First-principles data

PBEsol gives Ni2PtAl3 in P3m1 (+0.5% biaxial strain in the (10-10) plane) a computed band gap E<sub>g</sub> of 0.00 eV.
DD-RSH-CAM gives In2ZrCl6 in P-3m1 a computed band gap E<sub>g</sub> of 4.19 eV.
Measurements on unstrained ZrTiO4 (alloy, Pbcn) find a band gap of 3.65 eV (diffuse reflectance at room temperature). HSE06 predicts that ZrTiO<sub>4</sub> in P-42<sub>1</sub>m, no. 113 (uniaxial strain ε = +2% along [001]) has a computed band gap E<sub>g</sub> of 3.88 eV.
HSE06 gives Pd<sub>2</sub>B in I4/mcm, no. 140 (at the lattice parameters of Co<sub>2</sub>B) a computed band gap E<sub>g</sub> of 0.00 eV.
As measured, MgO (rock-salt, Fm-3m) at ambient pressure has a band gap of 7.8 eV (approximate). DD-RSH-CAM predicts that MgO in Pm-3m, no. 221 (at p = 12 GPa) has a computed band gap E<sub>g</sub> of 6.59 eV.
PBEsol+SOC predicts that ReFe<sub>2</sub>Si in Fm-3m, no. 225 has a computed band gap E<sub>g</sub> of 0.00 eV.
HSE06 gives Rh<sub>3</sub>Cd<sub>2</sub>In in P4/mmm, no. 123 a computed band gap E<sub>g</sub> of 0.00 eV.
HSE12s gives HfTi<sub>3</sub>CrC<sub>5</sub> in R3m, no. 160 a computed band gap E<sub>g</sub> of 0.00 eV.